First-principles data

We ran r²SCAN+rVV10 on ScSeBr in R3m, rhombohedral and found that its volume per atom is 26.9 Å^3/atom. When intermetallic Lu$_3$Ni$_2$PdIn$_3$ in P$\bar{6}$2m, hexagonal is calculated with r2SCAN meta-GGA, the volume per atom is 19.6 Å^3/atom. When ruthenium niobium oxide (Ru$_2$NbO$_6$) in P4$_2$/mnm, tetragonal is calculated with r2SCAN meta-GGA, the volume per atom is 11.0 Å^3/atom. We ran r²SCANh on zinc thioaluminate in I$\bar{4}$, tetragonal and found that its volume per atom is 20.8 Å^3/atom. In the lab, ZnAl2S4 (Fd-3m) shows a volume of 17.88 Å³/atom (diffraction). We ran DFT (PBE) on intermetallic ScCuSn in F$\bar{4}$3m, cubic (spin polarization neglected) and found that its volume per atom is 20.2 Å^3/atom. When Cu$_3$Bi$_2$Te$_3$I$_3$ in P31m, trigonal is calculated with r²SCAN+D4, the volume per atom is 32.0 Å^3/atom. We ran r2SCAN meta-GGA on intermetallic Zr$_2$Cu$_6$Be$_{11}$ in R$\bar{3}$m, rhombohedral and found that its volume per atom is 10.5 Å^3/atom. When Lu$_5$NaC$_2$O$_4$ in Cmmm, orthorhombic is calculated with r2SCAN meta-GGA, the volume per atom is 13.4 Å^3/atom.